With AM05, we obtain for Ta₄SnC₂Se [P6̄m2] a density of states within about 0.2 eV of the Fermi level of 0.381 states/eV per atom.
Calculations on La6CoSn2 [P-62m] (+0.75% biaxial strain in the (0001) plane) with v2-sregTM yield a density of states within about 0.2 eV of the Fermi level of 1.376 states/eV per atom.
With r²SCAN+SOC, we obtain for Au4Ag4Cd [I4/mmm] a density of states within about 0.2 eV of the Fermi level of 0.272 states/eV per atom.
With DFT (LDA), we obtain for SnS [P63/mmc] a density of states within about 0.2 eV of the Fermi level of 0.206 states/eV per atom and a mean Fermi velocity of 6.947 10⁵ m/s.
With DFT-HSE06, we obtain for Ir₃PtAl₄ [R3̄m] a density of states within about 0.2 eV of the Fermi level of 0.512 states/eV per atom.
As measured, Co2B (tetragonal I4/mcm) at ambient pressure has an ordered moment of 0.76 μB (for Co, magnetization). With DFT-r2SCAN, we obtain for Co₂B [I4/mcm] (pressurized to 7.5 GPa) a density of states within about 0.2 eV of the Fermi level of 0.495 states/eV per atom, a spin polarisation near the Fermi level of -50.98 % and a largest spin moment on one atom of 1.412 μB.
With WC, we obtain for ordered FeSn₀.₈Si₀.₂ [P4/mmm] a density of states within about 0.2 eV of the Fermi level of 0.637 states/eV per atom and a largest spin moment on one atom of 0.000 μB.
Calculations on SnV₂S₅Te [P3m1] (same cell size and shape as SnMo₂S₅Te) with r²SCAN+D3(BJ) yield a density of states within about 0.2 eV of the Fermi level of 0.112 states/eV per atom, a spin polarisation near the Fermi level of 76.04 % and a largest spin moment on one atom of 1.223 μB.
Calculations on Ga₂Al₂NSb₃ [P3m1] (same cell size and shape as Ga₂Al₂NAs₃) with vdW-DF3-opt1 yield a density of states within about 0.2 eV of the Fermi level of 0.147 states/eV per atom.
Calculations on SmBi₂O₄Cl [P4/mmm] with PBEsol+U yield a density of states within about 0.2 eV of the Fermi level of 0.489 states/eV per atom, a spin polarisation near the Fermi level of 100 % and a largest spin moment on one atom of 5.023 μB.
Calculations on La₂HfRh₄Pb₃ [P4̄m2] with BEEF-vdW yield a density of states within about 0.2 eV of the Fermi level of 0.709 states/eV per atom.
Calculations on MgAu₂Al [Fm3̄m] with DFT-r2SCAN yield a density of states within about 0.2 eV of the Fermi level of 0.245 states/eV per atom, a shear modulus (Hill average) of 30.90 GPa, a Young's modulus (Hill average) of 85.18 GPa, an elastic constant C11 of 135.1 GPa, an elastic constant C12 of 107.3 GPa and an elastic constant C44 of 52.37 GPa.